Computed values

rutile SnO2 in P42/mnm | LDA | incompressibility: 192 GPa [lab value: bulk modulus 218 GPa (rutile, K' fixed at 7)]
3R-silver aluminate, -3.6% uniaxial strain along [0001] | PET-OMat-S (machine-learned potential) | lowest optical phonon frequency at Γ (imaginary shown as negative): 97.67 cm-1
trigonal InAlN2 in P3m1, #156 | PBE (remark: without LO-TO splitting) | top zone-centre optical mode: 689 cm-1
Sr3HfTiO7 in I4mm | PBEsol | average electron effective mass: 0.65 m_0
cubic Cd3SiO in Pm-3m, #221 | PBEsol | E_f: 0.05 eV atom⁻¹
trigonal carbon dioxide in P3_221, #154 | PBE | V/N: 7.4 A^3/atom [lab value: CO2 (Pa-3): volume 14.82 Å³/atom (150 K, diffraction)]
Pb2HfSnO6 in Pmm2 | mBJ | m_h* (harmonic average over directions): 0.764 m_0
tetragonal VAlSe4 in I-4, #82 | PBEsol | a: 5.452 Å | c: 10.14 Å | ρ_calc: 4.340 g/cm^3 | average nearest-neighbor distance ⟨d_NN⟩: 2.302 Å | shortest bond length from Se to its first coordination sphere: 2.281 Å | first-shell Se bond distance (max.): 2.410 Å